First-principles data

K₅AgSe₃ [P6̄2m] was studied in PW91, where its energy of formation equals -0.88 eV per atom.
Pb₂SSe [P4/mmm] was studied in r2SCAN (remark: doubtful: it includes the strain energy of another functional's geometry), where its energy relative to the R3m structure equals -249.6 meV/atom.
Within r²SCAN+rVV10, CdSnS2 [R3m] is found to have a computed band gap of 0.73 eV.
Within PBE, CoSi [Fm3̄m] is found to have a density of states within about 0.2 eV of the Fermi level of 0.787 states/eV per atom, a mean Fermi velocity of 4.121 10⁵ m/s and an energy relative to the P213 structure of 700.2 meV/atom.
In the lab, HfTiO4 (orthorhombic, Pbcn) shows an optical gap of 3.42 eV (film, annealed, indirect allowed transition, XPS Hf:Ti 0.38:0.62, optical absorption). Within PBE, HfTiO4 [P2/c] (+0.5% uniaxial strain along [001]) is found to have a computed band gap of 3.08 eV.
MgSn₂O₅ [Cmcm] was studied in PBE, where its volume equals 13.5 Å³ per atom.
TiMoRe₂ [Fm3̄m] (-3% biaxial strain in the (110) plane, other dimensions held) was studied in PBE (remark: without LO-TO splitting), where its top optical phonon equals 314 cm⁻¹.
Within PBE, Ni₄SnSi [P6̄m2] is found to have an energy of formation of -0.22 eV per atom.
Within PBE, Ga₄AlN₅ [Cm] is found to have a mean electron mass of 0.18 electron masses.
NiRu [R3̄m] was studied in PBEsol, where its density equals 11.02 g/cm³, its mean distance to the nearest neighbour equals 2.556 Å, its lattice constant a equals 2.589 Å, its lattice constant c equals 12.44 Å and its mean distance from the Ru site to its 12 nearest neighbours equals 2.572 Å.
In experiments on HfGeO4 (I41/a) at ambient pressure, the volume is 10.34 Å³/atom (diffraction). HfGeO₄ [P4̄m2] (at 8 GPa) was studied in PET-OMat-S+D3(BJ) (machine-learned potential), where its volume equals 10.2 Å³ per atom.
PdAu [R3̄m] (-1.2% uniaxial strain along [1-100]) was studied in PET-OMAD-S (machine-learned potential), where its volume equals 15.7 Å³ per atom.
Si5Ge3 [P-43m] (at 2 GPa) was studied in LDA, where its computed smallest direct gap equals 0.380 eV.
Experimentally, MgIn2S4 (Fd-3m) has a volume of 21.80 Å³/atom (diffraction). normal spinel MgIn₂S₄ was studied in WC, where its volume equals 22.7 Å³ per atom.
Within PBEsol, Ge₅SiN₈ [R3̄m] (-1.2% uniaxial strain along [1-100]) (remark: doubtful) is found to have a hole mass (harmonic mean over directions) of 0.760 m_e.
Within RPBE, C₃Si [P4̄m2] (+1% biaxial strain in the (001) plane) is found to have a volume of 8.3 Å³ per atom.
Sc₄GaN₅ [Immm] was studied in HSE03, where its computed smallest direct gap equals 1.716 eV.
Cd₄HfSnO₈ [P2/m] (at 2.5 GPa) was studied in PBEsol (remark: doubtful), where its hole mass (harmonic mean over directions) equals 1.782 m_e.
Within PBE+D3(BJ), Hf3S4Se2 [P-3m1] (+0.5% biaxial strain in the (0001) plane) is found to have a volume of 22.6 Å³ per atom.
Within optB86b-vdW, SnMg [Fm3̄m] is found to have a density of states within about 0.2 eV of the Fermi level of 0.618 states/eV per atom and a mean Fermi velocity of 9.667 10⁵ m/s.
Within r²SCAN+rVV10, BN [P-6m2] (+2% biaxial strain in the (0001) plane) is found to have an energy relative to the unstrained cell of 23.22 meV/atom and a mean in-plane stress, positive in tension of 20.73 GPa.
Within MACE-MPA-0 (machine-learned potential), 4H-Ag is found to have a lowest optical phonon at the zone centre (negative if imaginary) of 45.79 cm⁻¹.
Within r2SCAN, Cs₄SnS₄ [P4̄3m] (remark: doubtful: it includes the strain energy of another functional's geometry) is found to have an energy of formation of -1.20 eV per atom.
Measurements on MoB2 (P6/mmm) at ambient pressure find a volume of 8.27 Å³/atom (diffraction). Within PBEsol, MoB2 [P63/mmc] (at 16 GPa) is found to have a volume of 8.6 Å³ per atom.
Within HSE03, Cu₂InGaO₄ [P3̄m1] (+2.4% biaxial strain in the (10-10) plane) is found to have a computed band gap of 1.23 eV.
Ga₄Se₃S [P3m1] (-1.2% biaxial strain in the (0001) plane) was studied in GLLB-SC, where its computed band gap equals 2.07 eV.
Within PBE, Ge₄S₃Se₅ [C2] (-2% biaxial strain in the (001) plane) (remark: doubtful) is found to have a mean electron mass of 1.03 electron masses.
Measurements on InSbSe3 (α, orthorhombic) find a density of 6.16 g/cm³. Within r²SCAN+D3(BJ), InSbSe₃ [R3m] is found to have a lattice constant a of 4.001 Å, a lattice constant c of 28.41 Å, a density of 5.989 g/cm³, a mean distance to the nearest neighbour of 2.755 Å, a shortest distance from In to its first shell of neighbours of 2.665 Å and a longest distance from In to its first shell of neighbours of 2.911 Å.
Within PBE, Fe₂Co₇Mn [P3m1] (remark: doubtful) is found to have a volume of 10.9 Å³ per atom.
Within LDA, Ag2TaNbO6 [R3] is found to have a mean electron mass of 0.46 electron masses.
Hg₂Cd₄Se₅Te [P3m1] was studied in PBEsol, where its energy of formation equals -0.41 eV per atom.
Within LDA, SbTiO3 [P4mm] (remark: not the ground state) is found to have a net moment of 0.00 μB per atom.